trigonal HfPt2S3Se3 (space group P3m1, trigonal) | DFT (LDA) | computed widest gap near the Fermi level: 0.212 eV | computed gap between filled and empty levels: 0.212 eV
monoclinic ordered AlP0.125As0.625Sb0.25 (space group Pm, monoclinic) | DFT-HSE06 | computed widest gap near the Fermi level: 1.499 eV | computed gap between filled and empty levels: 1.499 eV
SC16 GaAs (space group Pa-3), W substituting for Ga, 1 in 16 | r²SCAN50 (remark: doubtful: the moment doesn't fit the electron count, so bands are partly filled on this k-mesh) | computed widest gap near the Fermi level: 1.025 eV | computed gap between filled and empty levels: 0.000 eV | net spin moment of the cell: 2 μB | largest spin moment on one atom: 1.699 μB [measured: GaAs (phase not stated): band gap 1.5 eV (p-type, from I-V curves on (110) surface, scanning tunneling spectroscopy)]
tetragonal ordered ZnGe0.5Si0.5N2 (space group I-42m, tetragonal) | DFT-HSE06 | computed widest gap near the Fermi level: 3.217 eV | computed gap between filled and empty levels: 3.217 eV
monoclinic K2Li2ZrTe4 (space group C2, monoclinic) | DFT-PBEsol | computed widest gap near the Fermi level: 1.349 eV | computed gap between filled and empty levels: 1.349 eV
monoclinic CaYAgS3 (space group P21/m, monoclinic), neutral Ag-site vacancy (VAg), 24-atom supercell | DFT-PBEsol | computed widest gap near the Fermi level: 1.050 eV | computed gap between filled and empty levels: 0.000 eV
delafossite LaCuO2 | r²SCAN+D3(BJ) | computed widest gap near the Fermi level: 2.738 eV | computed gap between filled and empty levels: 2.738 eV
monoclinic ordered Cd0.625Zn0.375Se (space group Cm, monoclinic) | DFT (LDA) | computed widest gap near the Fermi level: 0.410 eV | computed gap between filled and empty levels: 0.410 eV
monoclinic BaSrGeSe4 (space group P21/m, monoclinic) | r²SCAN-L | computed widest gap near the Fermi level: 1.875 eV | computed gap between filled and empty levels: 1.875 eV
stannite-type copper zinc germanium sulfide, Fe substitutional on Cu (FeCu), 1-in-10 replacement | HISS (remark: doubtful) | computed widest gap near the Fermi level: 1.579 eV [measured: undoped Cu2ZnGeS4 (stannite, I-42m): band gap 2.25 eV (300 K, direct)]
cubic strontium aluminum niobate (space group Fm-3m, cubic), Ga substitutional on Al (GaAl), 1-in-4 replacement | DD-RSH-CAM | computed widest gap near the Fermi level: 5.930 eV | computed gap between filled and empty levels: 5.930 eV
Ge3Si2 (space group I-4m2), Al substituting for Si (site 1 of 2), 1 in 20 | DFT-HSE06 | computed widest gap near the Fermi level: 0.885 eV | computed gap between filled and empty levels: 0.000 eV [measured: Si0.4Ge0.6 (alloy, amorphous): optical gap 1.53 eV (film, hydrogenated (about 10 at.% H), E04 gap (absorption 10^4 cm-1), photothermal deflection spectroscopy)]
nickel diselenide, neutral Ni-on-Se antisite (NiSe) in a sheet, 36-atom supercell | DFT-HSE06 | computed widest gap near the Fermi level: 0.428 eV | computed gap between filled and empty levels: 0.428 eV
stannite-type Cu2ZnGeTe4, Zr substitutional on Zn (ZrZn), 1-in-4 replacement | DFT-HSE06 | computed widest gap near the Fermi level: 0.323 eV | computed gap between filled and empty levels: 0.000 eV
triclinic CuInBrI3 (space group P1, triclinic), Al substitutional on In (AlIn), 1-in-5 replacement | DFT-r2SCAN | computed widest gap near the Fermi level: 1.741 eV | computed gap between filled and empty levels: 1.741 eV
orthorhombic ordered Cd0.75Hg0.25Se0.5Te0.5 (space group Amm2, orthorhombic), neutral Se-site vacancy (VSe) (next to 2 Cd and 2 Hg), 32-atom supercell | DFT-r2SCAN | computed widest gap near the Fermi level: 1.092 eV | computed gap between filled and empty levels: 1.092 eV
bridgmanite (MgSiO3) (space group Pnma) | DFT-HSE06 | computed widest gap near the Fermi level: 8.047 eV | computed gap between filled and empty levels: 8.047 eV [measured: MgSiO3 (enstatite, Pbca): band gap 8.8 eV (300 K, normal-incidence specular reflectance)]
SnPS3, Tl substitutional on Sn (TlSn) in a sheet, dopant: Tl, 16.7% | DFT-PBEsol | computed widest gap near the Fermi level: 1.384 eV | computed gap between filled and empty levels: 0.000 eV
rhombohedral Ba3W2O9 (space group R-3c, rhombohedral), Gd substitutional on Ba (GdBa), 1-in-6 replacement | DFT-HSE06 | computed widest gap near the Fermi level: 3.759 eV | computed gap between filled and empty levels: 1.102 eV | net spin moment of the cell: 6 μB | largest spin moment on one atom: 6.944 μB
monoclinic CoP2O7 (space group C2, monoclinic), neutral P-site vacancy (VP), 30-atom supercell | PBE0-1/3 (remark: doubtful) | computed widest gap near the Fermi level: 2.312 eV | computed gap between filled and empty levels: 2.312 eV
monoclinic silver tricyanomethanide (space group Cm, monoclinic) | HSE06+D3(BJ) | computed widest gap near the Fermi level: 4.700 eV | computed gap between filled and empty levels: 4.700 eV
FePO4 (space group C2221) | PBEsol+U (remark: not the ground state) | computed widest gap near the Fermi level: 2.253 eV | computed gap between filled and empty levels: 2.253 eV
orthorhombic calcium orthostannate (space group Pbam, orthorhombic), As substitutional on O (AsO) (4-fold site), 1-in-16 replacement | DFT-HSE06 | computed widest gap near the Fermi level: 1.197 eV | computed gap between filled and empty levels: 1.197 eV | net spin moment of the cell: 1 μB | largest spin moment on one atom: 0.492 μB [measured: undoped Ca2SnO4 (Pbam): band gap 5.05 eV]
tetragonal NaTl2MnCl6 (space group I4/m, tetragonal), neutral Cl-site vacancy (VCl) (next to 1 Mn), 30-atom supercell | DFT (LDA) (remark: doubtful) | computed widest gap near the Fermi level: 0.532 eV
zircon-type ZrSiO4, B substitutional on Si (BSi), 1-in-8 replacement | DD-r²SCANH | computed widest gap near the Fermi level: 5.251 eV | computed gap between filled and empty levels: 2.031 eV | net spin moment of the cell: 1 μB | largest spin moment on one atom: 0.211 μB [measured: undoped ZrSiO4 (I41/amd): band gap 7.1 eV (estimate from synchrotron-excited luminescence spectra)]
rhombohedral ordered In0.25Ga0.75P0.875As0.125 (space group R3m, rhombohedral), B substitutional on Ga (BGa) (site 6 of 6), 1-in-18 replacement | DFT-HSE06 | computed widest gap near the Fermi level: 1.267 eV | computed gap between filled and empty levels: 1.267 eV
orthorhombic In4GaB2As7 (space group Imm2, orthorhombic) | DFT-HSE06 | computed widest gap near the Fermi level: 0.438 eV | computed gap between filled and empty levels: 0.438 eV
trigonal ordered Mg0.125Cd0.875Se0.5Te0.5 (space group P3m1, trigonal), neutral Se-site vacancy (VSe) (site 1 of 4), 48-atom supercell | TASK | computed widest gap near the Fermi level: 1.195 eV | computed gap between filled and empty levels: 1.195 eV
orthorhombic MgCu2SiS4 (space group Pmn21, orthorhombic), Se substitutional on Si (SeSi), 1-in-4 replacement | DFT-PBEsol | computed widest gap near the Fermi level: 1.125 eV | computed gap between filled and empty levels: 1.125 eV [measured: undoped MgCu2SiS4 (orthorhombic, Pmn21): band gap 3.2 eV]
orthorhombic perovskite zinc metagermanate, Ag substitutional on Ge (AgGe), 1-in-8 replacement | DFT-PBEsol | computed widest gap near the Fermi level: 0.842 eV | computed gap between filled and empty levels: 0.234 eV
rhombohedral Ge2Bi2STe4 (space group R3m, rhombohedral) | DD-r²SCANH | computed widest gap near the Fermi level: 0.856 eV | computed gap between filled and empty levels: 0.856 eV
chalcopyrite copper gallium telluride, Cr substitutional on Cu (CrCu), 1-in-10 replacement | GW (G₀W₀@r²SCAN) | computed widest gap near the Fermi level: 0.516 eV | computed gap between filled and empty levels: 0.516 eV [measured: undoped CuGaTe2 (chalcopyrite, I-42d): band gap 1.24 eV (direct)]